1. Janus SnSSe, -1.6% biaxial strain in the (0001) plane: PET-OMat-S+D3(BJ) (machine-learned potential) atomic volume 23.7 Å³/atom
2. rock-salt niobium nitride: DFT (PBE) atomic volume 10.8 Å³/atom [measured: volume = 10.57 Å³/atom (diffraction)]
3. trigonal Sn2PtSe6 in P-3m1: PBE+D3(BJ) atomic volume 23.4 Å³/atom
4. orthorhombic HfZr2TiO8 in C222, -2% uniaxial strain along [100]: DFT (r2SCAN) atomic volume 13.5 Å³/atom
5. monoclinic AgCrZrSe4 in P2/m: SevenNet-l3i5 (machine-learned potential) atomic volume 23.8 Å³/atom
6. PbSnSeTe in P4/mmm: DFT (PBE) atomic volume 32.2 Å³/atom
7. monoclinic PtNi3Si4 in Pm, +0.5% biaxial strain in the (001) plane: DFT (PBE) atomic volume 13.1 Å³/atom
8. orthorhombic TiVO4 in Pmmm, -0.5% biaxial strain in the (001) plane: DFT (PBE) atomic volume 10.3 Å³/atom
9. trigonal HfSn3S7Se in P3m1: PET-MAD-S 1.6+D3(BJ) (machine-learned potential) atomic volume 23.3 Å³/atom
10. beta-Ti3Au in Pm-3n: DFT (r2SCAN) atomic volume 16.5 Å³/atom [measured: volume = 16.54 Å³/atom (diffraction)]
11. Sb2SiO5 in Cmc21: MACE-MPA-0 (machine-learned potential) atomic volume 14.2 Å³/atom
12. face-centered cubic palladium, -0.5% uniaxial strain along [111]: MEAM (force field) atomic volume 14.7 Å³/atom [measured: unstrained Pd (Fm-3m): volume = 14.71 Å³/atom (diffraction)]
13. α-aluminum arsenate: MACE-MPA-0 (machine-learned potential) atomic volume 14.8 Å³/atom [measured: volume = 13.68 Å³/atom (diffraction)]
14. zinc-blende ZnS in F-43m: PBE+D3(BJ) atomic volume 19.4 Å³/atom [measured: volume = 19.78 Å³/atom (diffraction)]
15. tetragonal SrAl2ZrO6 in P4/mmm: PW91 atomic volume 10.3 Å³/atom
16. tetragonal tin disulfide in I-42d: PET-MAD-S 1.6+D3(BJ) (machine-learned potential) atomic volume 26.9 Å³/atom
17. orthorhombic ordered Hf0.75Zr0.25Se2 in Amm2: DFT (PBEsol) atomic volume 23.0 Å³/atom
18. orthorhombic SnSi2Ge3 in C222: PET-MAD-S 1.6 (machine-learned potential) atomic volume 23.6 Å³/atom
19. trigonal ordered Ta0.5Nb0.5N in P3m1, at 2.5 GPa: DFT (PBEsol) atomic volume 12.7 Å³/atom
20. hexagonal TaWCo6 in P-6m2: EAM (force field) atomic volume 12.2 Å³/atom
21. Cs2Co2As2O7 in Cm: PBE+U atomic volume 20.3 Å³/atom
22. M'-type lutetium tantalate: PET-OMat-S+D3(BJ) (machine-learned potential) atomic volume 11.8 Å³/atom [measured: volume = 11.92 Å³/atom (diffraction)]
23. cubic MgCdGa4O8 in F-43m: DFT (PBEsol) atomic volume 11.0 Å³/atom
24. zinc-blende beryllium sulfide, -1.5% uniaxial strain along [001]: DFT (LDA) atomic volume 13.7 Å³/atom